Simulation summary

crystal	space group	theory	remark	calculated band gap E_g [eV]	observed
Nb2 O8 Rb3 Sc1	P-3m1, #164	HSE06	-	5.61	-
kochkarite (PbBi4Te7)	-	HSE06+D3	-	0.68	band gap 0.2 eV
In1 S3 Sb1	Pnma, #62	HSE06+D3	-	2.04	-
O7 P2 Si1	P6_3/m, #176	r2SCAN+rVV10	-	6.96	-
Mg3Al2N4	C2/c	r2SCANh	-	4.21	-
Ir1 Sb1 Te1	P2_13, #198	HSE06	-	1.23	-
Ag2 Si1	Fm-3m, #225	r2SCAN	-	0.00	-
In2GeSe	I-42d	HSE06	-	0.39	-
Be1 Mg1 Se2	I-42d, #122	G0W0 with spin-orbit coupling	-	4.43	-
Ca1 Ga2 Mg2 N4	Cm, #8	r2SCANh	-	2.89	-
Sr2Co(BO3)2	C2/m	r2SCAN+U	-	3.54	band gap 3.5 eV (powder, UV-vis diffuse reflectance)
Ge1 La1 Se3	P2_1/c, #14	HSE06	-	2.26	-
Be1 Ge1 O4 Pb1	Cm, #8	HSE06	-	5.16	-
ordered Ga0.75Al0.25N	Pm, #6	G0W0 with spin-orbit coupling	-	4.08	Ga0.75Al0.25N (alloy, amorphous): optical gap 4.1 eV (film, from transmission cutoff near 300 nm, UV-visible transmission)
Cl3 Ir1 Te6	R-3c, #167	HSE06+D3	-	1.66	-
Li1 Lu1 S1 Te1	P3m1, #156	G0W0 with spin-orbit coupling	-	2.86	-
Suzuki phase Li6MgBr8	-	HSE06	-	5.96	-
Al2 Ge1 O5	Cmcm, #63	r2SCANh	-	5.95	-
LiAlGeTe4	I-4	HSE06	-	1.44	-
Cl1 Gd2 Ni2	P-6m2, #187	HSE06	-	0.00	-
Cs1 O12 P4 Pr1	P2_1/c, #14	r2SCAN0	4f levels left out	8.75	-
Ga1 Li1 S2	Pna2_1, #33	DD-r2SCANH with spin-orbit coupling	-	5.04	band gap 4.15 eV
Ga2 Mg3 Se6	R3, #146	HSE06	-	2.35	-
Ca1 Cd2 P2	P-3m1, #164	evGW0	-	1.70	band gap 1.58 eV (powder, photoluminescence)